At the DFT-LDA level, Al4Bi2AsSb in P-42m shows a harmonic mean of the directional hole effective masses of 0.085 m_0, a Hill shear modulus of 31.35 GPa, a Young's modulus (Voigt–Reuss–Hill average) of 79.06 GPa, an elastic stiffness constant C11 of 84.23 GPa and an elastic stiffness constant C12 of 40.85 GPa.
According to MACE-MPA-0 (machine-learned potential), NaBa3BiO6 in R-3c (-2% uniaxial strain along [1-100]) has a V/N of 17.9 Å^3/atom.
According to DFT-LDA, ordered GaSb0.75As0.25 in #215 (remark: doubtful) has an electronic density of states near the Fermi level (within about 0.2 eV) of 0.040 states/eV per atom.
Measurements on TiO2 (P42/mnm) find a volume of 10.38 Å³/atom (diffraction). At the GGA-PBE level, columbite titanium(IV) oxide shows a V/N of 10.5 Å^3/atom.